Calculated properties

[DFT-LDA] RhCo3 (P21/m), under biaxial strain of -3% in the (100) plane: calculated band gap = 0.00 eV
[DFT (PBE)] YAgGe (P-62m), -1% uniaxial deformation along [11-20]: calculated band gap = 0.00 eV
[HSE06@PBE] platinum(II) sulfide (P42/mmc), under biaxial strain of -2% in the (001) plane: calculated band gap = 1.43 eV; vs experiment: unstrained PtS (P42/mmc): band gap 0.64 eV (thermal gap)
[DFT (PBE)] Sn5GePb4 (Imm2): calculated band gap = 0.00 eV
[DFT (r2SCAN)] CoNi3Si8 (C2/m), +1.5% uniaxial deformation along [010]: calculated band gap = 0.00 eV
[DFT (PBEsol)] WGeSi (Cm), +1.2% uniaxial strain along [100]: calculated band gap = 0.00 eV
[DFT-LDA] Mo3SnS4Se4 (Pmm2), under biaxial strain of -2.25% in the (010) plane: calculated band gap = 0.00 eV
[optB88-vdW] Ru2CoSn (P4/mmm): calculated band gap = 0.00 eV
[B3LYP] cubic perovskite SnTiO3: calculated band gap = 2.39 eV; vs experiment: SnTiO3 (R-3): band gap 1.82 eV (powder, diffuse reflectance)
[DFT (r2SCAN)] indium antimonide-I, +1.2% uniaxial deformation along [111]: calculated band gap = 0.00 eV; vs experiment: unstrained InSb (cubic, F-43m): band gap 0.18 eV (300 K)
[DFT (r2SCAN)] semi-Heusler copper manganese antimonide, lattice fixed to that of MnPtSb: calculated band gap = 0.00 eV; vs experiment: unstrained MnCuSb (F-43m): band gap 0 eV (a metal, no gap)
[rVV10] Cr2AsBr (P3m1), at 4 gigapascals: calculated band gap = 0.00 eV